Simulation summary

formula, space group, system, expt., theory, remark, result
monoclinic CuTi, C2/m, -, -, SevenNet-0 (machine-learned potential), -, lowest optical phonon at the zone centre (negative if imaginary) 25.56 cm⁻¹
cristobalite-like germanium diselenide, I-42d, "ε_[100] = -0.8%, uniaxial", -, DFT (LDA), doubtful: it includes the strain energy of another functional's geometry, energy relative to the unstrained cell -1.100 meV/atom
cubic BiZrBaNaO6, F-43m, -, -, DFT (LDA), -, density 6.565 g/cm³; mean distance to the nearest neighbour 2.230 Å; lattice constant a 8.258 Å; mean distance from the Bi site to its 6 nearest neighbours 2.074 Å
WMoS2Se2, P3m1, +1% biaxial strain in the (0001) plane, -, GFN1-xTB (tight binding), -, volume 19 Å³ per atom
cubic MnAl3, Pm-3m, -, -, DFT-r2SCAN, doubtful, longitudinal speed of sound in a polycrystal 6.359 km/s; transverse speed of sound in a polycrystal 3.743 km/s; elastic Debye temperature 502.2 K
monoclinic V2MnSr2O9, P21, -, -, PBE+U, -, formation energy -2.5 eV per atom
layered LiCoO2, R-3m, "-1.5% biaxial strain in the (11-20) plane, other dimensions held", "unstrained LiCoO2 (R-3m): highest zone-centre phonon 594 cm⁻¹ (powder, Raman mapping)", DFT-PBEsol, without LO-TO splitting, highest zone-center phonon frequency 604 cm⁻¹
trigonal HgCd2S3, P3m1, -1% isotropic strain within the (0001) plane, -, DFT-r2SCAN, -, calculated smallest direct gap 0.552 eV
Mo4Co2C, Fd-3m, -, -, DFT-PBE, -, lattice constant a 11.27 Å
tetragonal AgAu, P4/mmm, -, -, DFT-PBEsol, without LO-TO splitting, highest zone-center phonon frequency 166 cm⁻¹
PbGe3, P3m1, -, -, revPBE+D3(BJ), -, volume 28 Å³ per atom
ilmenite-type lithium metaarsenate, -, -, -, vdW-DF-cx, -, mean electron effective mass 0.50 electron masses
Y3AlN4, R-3m, -, -, DFT-PBEsol, -, bulk modulus 182 GPa
CaCu5-type Co5La, P6/mmm, "ε_[1-100] = -1.5%, uniaxial", "unstrained Co5La (CaCu5 type, P6/mmm): saturation moment per atom 1.18 μB (4.2 K)", DFT (LDA), -, net magnetic moment 1.1 μB per atom
tetragonal ordered InTe0.5Se0.5, P4/mmm, P = 6 GPa, -, DFT-r2SCAN, "doubtful: the k-mesh, or the interpolation on it, may be too coarse", density of states within about 0.2 eV of the Fermi level 0.431 states/eV per atom; mean Fermi velocity 7.587 10⁵ m/s
tetragonal ordered PbHf0.5Ti0.5O3, P4/mmm, P = 20 GPa, -, LDA+U, -, calculated band gap 1.9 eV
orthorhombic TiSnBa2O6, Pmm2, P = 3 GPa, -, PET-OMAD-S (machine-learned potential), -, volume 13 Å³ per atom
trigonal Mo3TaS4Se4, P3m1, "under biaxial strain of +2% in the (0001) plane, other dimensions fixed", -, rev-vdW-DF2, -, mean distance to the nearest neighbour 2.509 Å; shortest distance from Ta to its first shell of neighbours 2.583 Å; longest distance from Ta to its first shell of neighbours 2.585 Å
hexagonal Ga3Ti2Hf3, P63/mcm, +1.6% isotropic strain within the (0001) plane, -, BLYP, doubtful, density of states within about 0.4 eV of the Fermi level 0.939 states/eV per atom
tetragonal CrKCs2F7, P4/mbm, -, -, PBE+U, -, formation energy -2.9 eV per atom
hexagonal NbNaS2, P63/mmc, -1.5% isotropic strain within the (0001) plane, -, GW (G₀W₀@PBE), -, calculated band gap 1.0 eV
antifluorite potassium selenide, Fm-3m, +1.5% isotropic strain within the (001) plane, -, DFT (LDA), -, "energy relative to the unstrained cell 1.795 meV/atom; mean in-plane stress, positive in tension 0.546 GPa"
monoclinic Mn3ZrLi2O8, Cc, -, -, PBE+U, -, "calculated gap between filled and empty bands at the mesh's k-points, which can be wider than the band gap (0 if under 0.1 eV) 1.22 eV"
rhombohedral ZnPt, R-3m, -, -, DFT-PBEsol, -, calculated band gap 0.0 eV
monoclinic ordered In0.4Ga0.2Al0.4P, Cm, -1% isotropic strain within the (001) plane, -, AM05, -, mean electron effective mass 0.35 electron masses
Nb6InSn, Pm-3, -, -, DFT-PBEsol, -, formation energy -0.1 eV per atom
Ir2NiCuAl8, C222, -, -, DFT-PBEsol, -, volume 15 Å³ per atom
ilmenite-type ZnGeO3, R-3, -, -, DFT-r2SCAN, -, volume 10 Å³ per atom
orthorhombic HfWSiPd, Pmmm, -, -, DFT-PBE, -, longest distance from W to its first shell of neighbours 3.043 Å
monoclinic ordered Ta0.5Nb1.5Se3, Pm, "under biaxial strain of +2% in the (001) plane, other dimensions fixed", -, PW91+SOC, -, density of states within about 0.2 eV of the Fermi level 0.465 states/eV per atom
orthorhombic Ni2Pd3PtFe2, Amm2, -, -, DFT-PBEsol, -, net magnetic moment 1.1 μB per atom
β-tin nitride, P63/m, +3% isotropic strain within the (0001) plane, -, DFT-PBEsol, -, "energy relative to the unstrained cell 19.27 meV/atom; mean in-plane stress, positive in tension 6.155 GPa"